First-principles data

Calculations on ScTaPd2Pb2 (R3m) with PBE yield a computed minimum direct band gap of 0.996 eV.
With PBEsol, we obtain for PtPdSe3S (P21) (+1.5% uniaxial strain along [010]) a computed minimum direct band gap of 0.523 eV.
Calculations on ordered Cd0.5Zn0.5S (P-4m2) (biaxial ε∥ = +1%, (110) plane) with HSE06@PBE yield a computed minimum direct band gap of 2.266 eV.
Calculations on NaCuSe (P4/nmm) with PBE (remark: doubtful: the gap is so narrow that the bands may be crossed or inverted) yield a computed minimum direct band gap of 0.015 eV.
Calculations on KLaSn2O6 (Fm-3m) with PBE yield a computed minimum direct band gap of 1.549 eV.
Calculations on ZnCl2 (R-3m) with GW (G₀W₀@PBEsol) yield a computed minimum direct band gap of 6.314 eV.
Calculations on ordered In0.5Ga0.5As (P3m1) with PBE0 (remark: doubtful: the run may have ended in a false, metastable or unconverged electronic or spin state) yield a computed minimum direct band gap of 0.455 eV. In experiments on In0.5Ga0.5As (alloy, F-43m), the band gap is 0.72 eV (polycrystal, 300 K, direct, n = 5e16 to 2.5e18 cm-3, photoconductivity).
Calculations on Al3Sb2As (P3m1) with r²SCAN+D3(BJ) yield a computed minimum direct band gap of 0.928 eV.
Calculations on Hf2ZrSiO8 (Amm2) (lattice parameters set to Hf2ZrTiO8 values) with mBJ yield a computed minimum direct band gap of 4.409 eV.
Calculations on SnHfO4 (Cmmm) (lattice parameters set to SnGeO4 values) with PBE0 yield a computed minimum direct band gap of 5.817 eV.
With HSE06@PBE, we obtain for a two-dimensional structure of Mo3S4Se2 a computed minimum direct band gap of 2.357 eV.
Calculations on ordered Hf0.25Zr0.75O2 (Pmm2) with HSE06@PBE yield a computed minimum direct band gap of 6.282 eV.
With WC, we obtain for Ruddlesden-Popper Sr2TiO4 (I4/mmm) a computed minimum direct band gap of 2.109 eV.
With GW (G₀W₀@LDA), we obtain for ordered SnS1.5Se0.5 (P3m1) a computed minimum direct band gap of 1.477 eV.
Calculations on Cu2Cd3P10 (R3m) (ε_[1-100] = -1%, uniaxial) with PBE yield a computed minimum direct band gap of 1.023 eV.
Calculations on wurtzite GaP (P6_3mc) with PBE0@PBE yield a computed minimum direct band gap of 2.695 eV. In the lab, GaP (wurtzite, P63mc) shows a band gap of 2.13 eV (nanostructure, 4 K).
Calculations on Pb2ZrSnO6 (Pmm2) (ε_[100] = -1.5%, uniaxial) with mBJ yield a computed minimum direct band gap of 3.785 eV.
Calculations on Cu2GaAlO4 (P-3m1) (biaxial ε∥ = +1%, (0001) plane) with r2SCAN yield a computed minimum direct band gap of 2.601 eV.
Calculations on ordered MoS1.5Se0.5 (Pm) with PBE0@PBE yield a computed minimum direct band gap of 2.363 eV.
Calculations on Al2SiO5 (Pnma) (lattice parameters set to Ga2SiO5 values) with LDA yield a computed minimum direct band gap of 4.217 eV. In experiments on unstrained Al2SiO5 (Pnma), the band gap is 9.1 eV (single crystal, XPS valence edge plus core-level electron energy loss onset).
With LDA, we obtain for TlInS2-II (R-3m) (+6.75% shear strain between [0001] and [11-20]) a computed minimum direct band gap of 0.889 eV. In experiments on unstrained TlInS2 (layered, C2/c), the smallest direct gap is 2.58 eV (10 K, absorption and reflection spectroscopy).
With r²SCAN+D3(BJ), we obtain for Bi2Sb2SeTe5 (Cm) a computed minimum direct band gap of 0.246 eV.
Calculations on beta-BiI (C2/m (form 1) before relaxation) with PBE+D3(BJ) yield a computed minimum direct band gap of 0.598 eV. As measured, BiI (C2/m) has a band gap of 0.09 eV (ARPES).
Calculations on cubic SrF2 with HSE06@PBE yield a computed minimum direct band gap of 9.184 eV.